Simulation summary

At the PBEsol level, Cd1 Mg2 O5 Zn2 (space group R-3m, #166) shows a conduction-band effective mass of 0.23 m_e. At the PET-MAD-S 1.6+D3(BJ) (machine-learned potential) level, H2 S1 Sr2 (space group I4/mmm, #139) shows an isotropic shear modulus μ (Hill approximation) of 30.81 GPa, a Young's modulus E in the Hill approximation of 76.92 GPa, an elastic constant C11 of 131.8 GPa, an elastic constant C12 of 6.86 GPa, an elastic constant C13 of 18.83 GPa and an elastic constant C33 of 106.5 GPa. At the PBEsol level, Cs1 Rb1 Sc2 Te4 (space group P-6m2, #187) (remark: doubtful) shows a low-frequency dielectric constant of 16.1. At the PBEsol level, In1 Mg2 N4 Sb1 (space group Pmn2_1, #31) shows a conduction-band effective mass of 0.14 m_e. According to MACE-MPA-0 (machine-learned potential), Ag2 Cu1 In1 (space group I4/mmm, #139) has a formation energy of 0.02 eV per atom. In the lab, unstrained ZnS (P63mc) shows a volume of 19.81 Å³/atom (diffraction). According to r2SCAN, wurtzite ZnS ([1-100] axis strained uniaxially by -1.5%) has an atomic volume of 19.4 Å³/atom. At the TASK level, Se1 Te7 Zn8 (space group P-4m2, #115) shows a conduction-band effective mass of 0.15 m_e. At the HSE12s level, P3 Ta2 (space group P-6m2, #187) (same cell size and shape as Mo2P3) shows a theoretical VBM–CBM gap of 0.00 eV. According to HSE06, Li2 Rb2 Se1 Te1 (space group P4mm, #99) has a theoretical VBM–CBM gap of 3.07 eV. Experiment gives Zn2GeO4 (R-3) a volume of 13.41 Å³/atom (diffraction). At the OFR2 level, Zn2GeO4 (space group I-42m) shows an atomic volume of 13.0 Å³/atom. According to PBEsol+SOC, Nb2 Pd3 Ta1 (space group P4/mmm, #123) has a density of states within about 0.2 eV of the Fermi energy of 0.807 states/eV per atom. According to PBEsol+DMFT, Ag1 La2 Rh2 (space group P2/m, #10) has a maximum long-time d-shell magnetic moment in the paramagnetic phase of 0.038 μ_B, a largest equal-time local magnetic moment of any d shell of 1.179 μ_B and a mass enhancement factor of 1.057. At the B1WC level, S5 Se1 Zn6 (space group Pmm2, #25) shows a theoretical lowest direct bandgap of 2.811 eV. According to CAM-B3LYP, ZnAlAsS (space group R3m) has a theoretical VBM–CBM gap of 4.95 eV. According to HSE06, HfTa3CN3 (space group Pm-3m) has a minimum optical phonon frequency ω_min at the Γ point (imaginary modes negative) of 104.0 cm⁻¹. Experimentally, MnGe (P213) has an ordered moment of 1.81 μB (B20, for Mn, neutron powder diffraction). According to LDA, MnGe (space group P213) has a density of states within about 0.2 eV of the Fermi energy of 0.481 states/eV per atom, a spin polarisation near the Fermi level of -26.13 % and a maximum spin magnetic moment on a single atom of 2.423 μ_B. At the r2SCAN level, Cu1 Ga3 Ni2 (space group P-3m1, #164) (same cell size and shape as Ni2CuAl3) shows a mean NN distance of 2.489 Å and an average distance from the Ga site to the atoms in its nearest-neighbour shell of 2.635 Å. According to TASK, Be1 Na1 P1 (space group P-6m2, #187) has a theoretical VBM–CBM gap of 1.62 eV. According to optB88-vdW+U, Cu1 I1 O6 Sr1 (space group P312, #149) (remark: doubtful) has a hole effective mass (harmonic mean over directions) of 4.939 m_e. According to LDA, LiLuNiSn (space group F-43m) (+2% biaxial strain in the (001) plane) has an atomic volume of 16.0 Å³/atom. According to PET-MAD-S 1.6 (machine-learned potential), Cu1 Sc1 Te2 (space group I-42d, #122) has a formation energy of -0.76 eV per atom. In experiments on Ga4 Mn1 (Im-3m), the ordered moment is 0.8 μB (for Mn, at 1.5 K, by neutron powder diffraction, on a polycrystal). At the HISS level, Ga4 Mn1 (space group Im-3m, #229) (+2% equibiaxial strain in (001)) shows a density of states within about 0.4 eV of the Fermi energy of 0.280 states/eV per atom, a maximum spin magnetic moment on a single atom of 3.466 μ_B, a strain energy of 4.451 meV atom⁻¹ and a mean in-plane stress (negative in compression) of 2.101 GPa. According to SCAN+rVV10, Ga1 In1 N4 Sc2 (space group R3m, #160) (uniaxially strained by +2.4% along [0001], zero transverse strain) has a strain energy of 7.836 meV atom⁻¹ and a σ_uniaxial (tensile > 0) of 10.13 GPa. According to PBEsol, Au1 Ir2 Ti1 (space group P4/mmm, #123) has an incompressibility of 276 GPa.